Calculated properties

chalcopyrite zinc germanium phosphide (uniaxial [001] strain of +1%) was studied in optB88-vdW, where its harmonic average of the effective mass of holes over crystal directions equals 0.162 m₀. In the lab, unstrained ZnGeP2 (I-42d) shows a hole mass of 0.5 m_e (260 to 430 K, transport). MoP₃SbW (space group Cm) (cell parameters taken from WMoP₃As) was studied in TPSS, where its N(E) within ~0.2 eV of E_F equals 0.176 states/eV per atom. A sheet of AuBr (+6% uniaxial strain in its plane, at right angles to a shortest lattice vector) was studied in WC, where its E_vac − E_VBM equals 5.20 eV. Within PBE, IrPdTi₆ (space group P6̄m2) is found to have an E_f of -0.31 eV/atom. O₂SSeSr₂ (space group Cc) was studied in HSE06@PBE, where its computed minimum vertical band gap equals 2.331 eV. Within PBEsol, Au₃IrPd₂ (space group C2/m) ((100) biaxial strain, ε = -1.6%) is found to have a N(E) within ~0.2 eV of E_F of 0.889 states/eV per atom, a strain energy of 6.943 meV atom⁻¹ and a mean in-plane stress σ_∥ (positive = tensile) of -4.276 GPa. ordered AlP₀.₅As₀.₅ (space group P3m1) was studied in WC+SOC, where its computed minimum vertical band gap equals 1.780 eV. Within MACE-MPA-0 (machine-learned potential), SrFe2TiO6 (space group R3) (remark: without LO-TO splitting) is found to have a highest optical phonon frequency at Γ of 630 cm-1. Ca₂O₆TiZr (space group I4/m) was studied in PBEsol, where its volumetric mass density equals 4.350 g/cm3, its mean NN distance equals 2.058 angstrom, its lattice constant a equals 5.488 angstrom, its length of lattice vector c equals 7.990 angstrom and its mean distance between the calcium site and the 12 closest atoms equals 2.790 angstrom. Ga₇Te₁₀ (space group R32) was studied in r²SCAN, where its cell volume per atom equals 32.5 A^3/atom. Experimentally, it has a volume of 31.10 Å³/atom (diffraction). Within r²SCAN, MgGeN2 (space group R3m) (+1.5% biaxial strain in the (0001) plane) (remark: without LO-TO splitting) is found to have a highest optical phonon frequency at Γ of 823 cm-1. ordered Ga₀.₅Al₁.₅O₃ (space group Cm) was studied in PBEsol, where its computed minimum vertical band gap equals 3.858 eV. Experiment gives Ga0.5Al1.5O3 (alloy, R-3c) a band gap of 7.88 eV (film, XPS energy-loss onset). ordered In₀.₆₂₅Sc₀.₃₇₅N (space group Cmm2) ((010) biaxial strain, ε = -1.5%) was studied in PBEsol, where its lattice constant a equals 6.891 angstrom, its length of lattice vector b equals 7.099 angstrom, its length of lattice vector c equals 9.656 angstrom, its volumetric mass density equals 5.773 g/cm3, its mean NN distance equals 2.109 angstrom and its minimum distance from N to its nearest neighbors equals 2.077 angstrom. Within PBEsol, Rb2BaZnF6 (space group P4/mmm) (remark: without LO-TO splitting) is found to have a highest optical phonon frequency at Γ of 567 cm-1. Within PBE, hexagonal cadmium telluride (at a pressure of 1 GPa) (remark: without LO-TO splitting) is found to have a highest optical phonon frequency at Γ of 142 cm-1. In experiments on CdTe (F-43m) at ambient pressure, the highest zone-centre phonon is 141 cm⁻¹ (Raman scattering). Mn₂O₆SnZr (space group R3) was studied in rigid-ion Morse (force field), where its bulk modulus K equals 171 GPa. Within PBE, ordered Sn₀.₅Si₀.₅O₂ (space group Pmn2₁) ((001)-plane biaxial strain: +1%, cell clamped out of plane) is found to have an effective mass of electrons of 0.26 m₀. InN₇Sc₃Y₃ (space group R3m) was studied in PBEsol (remark: doubtful: the gap is so narrow that the bands may be inverted), where its effective mass of electrons equals 0.31 m₀. Within HSE06, lutetium niobate (space group P4̄m2) is found to have a computed minimum vertical band gap of 3.444 eV. FeO₆Sr₂Te (space group Fm3̄m) was studied in PBE (remark: doubtful), where its N(E) within ~0.2 eV of E_F equals 0.253 states/eV per atom and its spin polarisation of the electronic states near the Fermi level equals -90.08 %. SnSi2Ge3 (space group Cm) (Cm order with 50% unlike pairs) was studied in PET-MAD-S 1.6 (machine-learned potential), where its E_f equals 0.05 eV/atom. Within HSE06@PBE, MgZnO2 (space group P3m1) is found to have a computed bandgap of 3.59 eV. Measurements on Mg0.5Zn0.5O (alloy) find a band gap of 4.5 eV (film, metastable solid solution). Within r²SCAN, P₄Pb₃TaZn (space group P4̄3m) (at a pressure of 8 GPa) is found to have a N(E) within ~0.2 eV of E_F of 0.459 states/eV per atom. Within r²SCAN, Ge₂SbScSe₅ (space group P3m1) is found to have a computed bandgap of 0.71 eV.